Na3PS4 (P-421c): theory against experiment

Lattice constant a: calculated: DFT-LDA 6.762 Å | experiment: 6.952 Å (tetragonal)
Highest zone-center phonon (calculated without LO-TO splitting): calculated: DFT-LDA 551.1 cm⁻¹ | experiment: 570 cm⁻¹ (powder, 100 K, Raman)
Band gap: calculated: DFT (PBEsol) 2.06 eV; DFT-LDA 1.97 eV; HSE06@PBE 3.21 eV; TASK 3.27 eV; AM05 2.08 eV | experiment: 4.05 eV (powder, UV-vis diffuse reflectance)
Lattice constant c: calculated: DFT-LDA 6.884 Å | experiment: 7.076 Å (tetragonal, diffraction); 7.083 Å (300 K, diffraction)
Volume: calculated: DFT-LDA 19.67 Å³/atom; DFT (PBEsol) 20.88 Å³/atom; PET-OMat-S (machine-learned potential) 21.94 Å³/atom | experiment: 21.44 Å³/atom (300 K, diffraction)